* CsNa2YCl6 (R3): LDA atomic volume 27 Å³ per atom
* SnI<sub>2</sub> (R-3m): HSE06 calculated direct gap E<sub>g</sub>,dir 2.353 eV [expt.: SnI2 (layered 2H-PbI2 type (1T) monolayer, P-3m1): band gap = 2.9 eV (monolayer, film, scanning tunnelling spectroscopy)]
* RbKBr2F2 (Cmcm), +3% biaxial strain in the (100) plane: r2SCAN total (electronic + ionic) dielectric constant 12
* ZnCd5Se6 (P31m): PBEsol mean phonon thermal conductivity κ<sub>ph</sub> at a temperature of 300 K 5.096 W m-1 K-1, κ<sub>L</sub> (⊥ c, 300 K) 4.912 W m-1 K-1, phonon thermal conductivity along the c-axis at 300 K 5.464 W m-1 K-1, direction-averaged lattice contribution to the thermal conductivity at 300 K with every element isotopically pure 5.173 W m-1 K-1
* Ta<sub>2</sub>CrIr (P4/mmm): LDA near-Fermi-level density of states (DOS, window half-width ≈ 0.2 eV) 0.651 states/eV per atom, Fermi velocity averaged over the Fermi surface 4.017 10⁵ m/s
* AlPO<sub>4</sub> (P2<sub>1</sub>): r²SCAN+D3(BJ)-ATM atomic volume 15 Å³ per atom [expt.: AlPO4 (P3121): volume = 12.86 Å³/atom (diffraction)]
* Cs2Pd2CoS4 (Fmmm): LDA+U maximum site-projected spin moment 2.384 μB
* CsKMnF<sub>2</sub>Cl<sub>4</sub> (I-4m2): HSE06 atomic volume 27 Å³ per atom